Ca₅Bi₂O₂ [P4/mmm], (001) biaxial strain, ε_∥ = +3.6%, ε_⊥ = 0 | DFT-PBEsol | onset of strong absorption (10 per μm): 1.472 eV | reflectance at 589 nm: 32.95 % | refractive index at 589 nm: 3.259 | extinction coefficient at 589 nm: 1.142 | refractive index at 193 nm: 1.046 | extinction coefficient at 193 nm: 1.527
Ba₂ScAgO₄ [P4/mmm] | SevenNet-0 (machine-learned potential) (remark: without LO-TO splitting) | top optical phonon: 549 cm⁻¹
Cu₂CrSe₄ [I4̄2m] | rev-vdW-DF2 (remark: doubtful: the gap is so narrow that the bands may be crossed or inverted) | theoretical band gap: 0.08 eV
CaTi₂In₄ [I4/mmm] | PBEsol+DMFT | largest lasting moment of a d shell in the paramagnet: 0.494 μB | largest instantaneous moment of a d shell: 1.740 μB | mass enhancement of the quasiparticles: 1.347
TaAu5 [Cmmm] | r²SCAN+D3(BJ)-ATM | volume: 17.4 Å³ per atom
AgCuIn₂S₄ [I4̄2m] | PET-MAD-S 1.6 (machine-learned potential) | elastic constant C44: 26.02 GPa | Poisson's ratio (Hill average): 0.370 | longitudinal speed of sound in a polycrystal: 4.260 km/s | transverse speed of sound in a polycrystal: 1.934 km/s | elastic Debye temperature: 228.9 K
P₄Te₃ [R3̄m] | rev-vdW-DF2 | energy of formation: 0.18 eV per atom
Ni₂PdSn₂ [P3m1], (0001) biaxial strain, ε = +0.5% | DFT (LDA) | density of states within about 0.2 eV of the Fermi level: 0.458 states/eV per atom
θ-Ni2Si [P63/mmc] | LAK | density of states within about 0.2 eV of the Fermi level: 0.540 states/eV per atom
yttrium disilicide (YSi₂) [Fm3̄m] | PET-MAD-S 1.6 (machine-learned potential) | volume: 24.2 Å³ per atom [experiment: YSi2 (P6/mmm): volume 17.71 Å³/atom (diffraction)]
GaAl₆NAs₆ [Cm], +2.4% strain applied along the [100] axis | DFT-r2SCAN | mean electron mass: 0.16 electron masses
Ba₄Ga₃Ge [Pmm2] | MACE-MPA-0 (machine-learned potential) (remark: without LO-TO splitting) | top optical phonon: 164 cm⁻¹